DFT results

Compound, Space group, System, Functional, Remark, Result, measured
Na2LiAu3C6, "R32, No. 155", -, MS2, -, ΔHf 0.41 eV/atom, -
Sr2PtAl, R3m, -, PET-OMat-S (machine-learned potential), -, ΔHf -0.67 eV/atom, -
InFeBr6, "P-1, No. 2", -, r²SCAN, -, ΔHf -0.90 eV/atom, -
In3SeS, "P2/m, No. 10", -, HSE, -, N(E) within ~0.4 eV of EF 0.159 states/eV per atom; mixing energy relative to In3Se2 and In3S2 in the R-3m structure 5.025 meV per atom, -
InGa2AlP4, C2/m, -, r²SCAN, -, density ρ 4.728 g/cm3; ⟨dNN⟩ 2.555 Å; length of lattice vector a 13.76 Å; b 3.661 Å; lattice constant c 6.360 Å; β (conventional cell) 117.3 degrees, -
TiAlC2, "P4/mmm, No. 123", at the lattice parameters of HfAlC2, BEEF-vdW, without LO-TO splitting, highest optical phonon frequency at Γ 498 cm-1, -
TiSi5C6, R3, -, LDA, -, volume 10.6 A^3/atom, -
Mg3AuCu2, P-3m1, -, r²SCAN, -, volume 16.0 A^3/atom, -
MoSi2-type Ti2Pd, I4/mmm, -, HSE, -, N(E) within ~0.2 eV of EF 0.466 states/eV per atom; ⟨vF⟩ 5.707 10⁵ m/s, -
Al2LaZn3, P6/mmm, -, r²SCAN-L, -, ΔHf -0.29 eV/atom, -
ordered Ta0.5Nb0.5Sb, "Pmm2, No. 25", -, r²SCAN, -, calculated band gap Eg 0.00 eV, -
γ-indium(II) selenide, -, -, B3LYP, -, calculated band gap Eg 1.34 eV, "band gap = 1.25 eV (γ, single crystal, 298 K, PL peak energy, exfoliated multilayer flake about 20 nm thick, photoluminescence)"
Mg2Ga, "P4/nmm, No. 129", -, GGA-PBEsol, -, volume 20.5 A^3/atom, Mg2Ga (P-62c): volume = 20.15 Å³/atom (diffraction)
Na2HgSiS2Se2, "C2, No. 5", -, PET-OMAD-S+D3(BJ) (machine-learned potential), -, ΔHf -0.77 eV/atom, -
MgYAu2, "Fm-3m, No. 225", -, LDA, -, ΔHf -0.81 eV/atom, -
ordered In0.5Al0.5Sn, "P4/mmm, No. 123", -, optB88-vdW, -, ΔHf 0.08 eV/atom, -
Pd2Ag3, R-3m, -, HSE, -, calculated band gap Eg 0.00 eV, -
CoPt2Ni2, "I4mm, No. 107", -, GGA-PBEsol, -, total magnetic moment per atom 0.76 μ_B/atom, -
ordered In0.75Al0.25As0.5Sb0.5, "Pmm2, No. 25", +1% uniaxial strain parallel to [010], HSE, -, calculated Eg^dir 0.349 eV, -
LaInGe, P3m1, -, PET-OMAD-S (machine-learned potential), -, elastic constant C44 37.63 GPa; Hill-averaged Poisson ratio 0.339; vL (polycrystal) 3.267 km/s; transverse sound velocity vt of the polycrystalline aggregate 1.612 km/s; ΘD (elastic) 180.7 K, -
ZrNbTi2Si4, Pm, -, r²SCAN+SOC, -, ΔHf -0.78 eV/atom, -
Ti3W5, "I-4m2, No. 119", -, r²SCAN, -, volume 15.9 A^3/atom, -
CaSc2Pd3, "P4/mmm, No. 123", -, r²SCAN, -, lowest zone-centre optic mode frequency (negative when imaginary) 60.85 cm-1, -
Y2LuAuZn2, "P-3m1, No. 164", -, HSE, -, N(E) within ~0.2 eV of EF 0.584 states/eV per atom, -